DFT results

- rhombohedral Lu2AsBi (space group R-3m, no. 166), +2.4% equibiaxial strain in (0001): PBEsol density of states N(E) averaged over approximately EF ± 0.2 eV 0.173 states/eV per atom, Fermi velocity averaged over the Fermi surface 7.073 10⁵ m/s, strain energy Es 9.661 meV per atom, mean in-plane stress σ∥ (positive = tensile) 2.540 GPa
- TaIrCo4 (space group F-43m): HSE06 calculated bandgap 0.0 eV
- TaSe2 (space group R-3m), +3% biaxial strain in the (0001) plane, other dimensions held: rVV10 calculated bandgap 0.0 eV [measured: unstrained TaSe2 (P63/mmc): band gap = 0 eV (a metal, no gap)]
- rhombohedral CuAgF6 (space group R-3, no. 148), -1.2% equibiaxial strain in (11-20): SevenNet-0 (machine-learned potential) mean atomic volume 15 A^3/atom
- monoclinic Ba2CN2BrI (space group Cm, no. 8), P = 1.5 GPa: SOGGA lowest zone-centre optic mode frequency (negative when imaginary) 58.57 cm⁻¹, mean clamped-ion dielectric constant 3.878, zero-frequency electronic refractive index (directional average) 1.969
- monoclinic CaAs2 (space group P2_1/m, no. 11): LDA (remark: without LO-TO splitting) top zone-centre optical mode 245 cm⁻¹
- trigonal Hf3C2N (space group P-3m1, no. 164), shear strain of +3.6% between the [0001] and [1-100] directions: PBEsol (remark: without LO-TO splitting) top zone-centre optical mode 669 cm⁻¹
- tetragonal SnCu2MgTe4 (space group I-42m, no. 121): r2SCAN lowest zone-centre optic mode frequency (negative when imaginary) 48.83 cm⁻¹
- tetragonal Al2ZnZr (space group P4/mmm, no. 123), keeping the ZrAuAl2 lattice: optB88-vdW (remark: doubtful) Fermi velocity averaged over the Fermi surface 7.762 10⁵ m/s
- rhombohedral NbHfBN (space group R3m, no. 160): r2SCAN calculated bandgap 0.0 eV
- rhombohedral Sc2AsPO6 (space group R3m, no. 160): LDA elastic modulus C13 67.95 GPa, elastic modulus C33 92.45 GPa, elastic modulus C44 24.09 GPa, polycrystalline Poisson's ratio ν (Hill average) 0.364, longitudinal acoustic velocity (polycrystalline average) 6.295 km/s, isotropic aggregate VS 2.913 km/s
- rhombohedral YKTe2 (space group R3m, no. 160): optB88-vdW (remark: doubtful: it includes the strain energy of another functional's geometry) heat of formation -1.5 eV atom⁻¹
- trigonal CdNaCsS2 (space group P3m1, no. 156): PBEsol (remark: without LO-TO splitting) top zone-centre optical mode 279 cm⁻¹
- trigonal Al2Ga4PSb5 (space group P3m1, no. 156): r²SCAN0 calculated smallest direct gap 1.053 eV
- cubic VAlBa2O6 (space group Fm-3m, no. 225): N12 mean atomic volume 12 A^3/atom
- triclinic GaNaGeSeS3 (space group P1, no. 1): PBEsol total (electronic + ionic) dielectric constant 9
- monoclinic Al4InSb4P (space group Cm, no. 8): r2SCAN mean atomic volume 28 A^3/atom
- TaW3C2N2 (space group P3m1): HSE06 (remark: doubtful: it includes the strain energy of another functional's geometry) heat of formation -0.2 eV atom⁻¹
- orthorhombic Rh2Y2Sb (space group Immm, no. 71): r²SCAN+SOC calculated bandgap 0.0 eV
- HfMoSe2Te2 (space group P3m1): rVV10 lowest zone-centre optic mode frequency (negative when imaginary) 23.46 cm⁻¹
- monoclinic HfZrO4 (HZO) (space group Pc, no. 7), +0.5% equibiaxial strain in (001): r2SCAN (remark: without LO-TO splitting) top zone-centre optical mode 727 cm⁻¹
- tetragonal HgCaF4 (space group P4/nmm, no. 129), superlattice, 2/2 stacking: GLLB-SC electron effective mass 0.73 m_0
- rhombohedral ZnMgO2 (space group R3m, no. 160): PBEsol lowest zone-centre optic mode frequency (negative when imaginary) 115.9 cm⁻¹, average lattice thermal conductivity at 300 K 41.86 W/(m·K), lattice thermal conductivity perpendicular to the c axis at 300 K 47.77 W/(m·K), c-axis component of the lattice thermal conductivity tensor at 300 K 30.03 W/(m·K), orientation-averaged phonon thermal conductivity at 300 K for isotopically pure material 45.60 W/(m·K)
- tetragonal AlAg8 (space group I4/mmm, no. 139), +1.5% equibiaxial strain in (110): mBEEF density of states N(E) averaged over approximately EF ± 0.2 eV 0.271 states/eV per atom
- trigonal Zn2Co2Si (space group P-3m1, no. 164), keeping the Co2Al2Si lattice: r2SCAN calculated bandgap 0.0 eV
- tetragonal Al2GaAs2P (space group I-4m2, no. 119): PET-MAD-S 1.6 (machine-learned potential) (remark: without LO-TO splitting) top zone-centre optical mode 412 cm⁻¹
- cubic InPtV6 (space group Pm-3, no. 200): WC density of states N(E) averaged over approximately EF ± 0.2 eV 1.449 states/eV per atom
- trigonal Zn2Pd2SrBa (space group P-3m1, no. 164): PBEsol mean atomic volume 24 A^3/atom
- orthorhombic BN (boron nitride) (space group Fmm2, no. 42): LDA calculated bandgap 3.2 eV [measured: BN (h-BN, P63/mmc): band gap = 5.9 eV (approximate)]
- tetragonal Ca2Ba2As2O (space group I4/mmm, no. 139): r²SCAN0 calculated bandgap 2.0 eV
- tetragonal Zn2Zr7HfMg2 (space group I4mm, no. 107), +3% [001] uniaxial strain: MACE-MPA-0 (machine-learned potential) mean atomic volume 22 A^3/atom
- tetragonal Li2ClI (space group I-42d, no. 122), +3% equibiaxial strain in (001): evGW0@PBEsol calculated bandgap 6.7 eV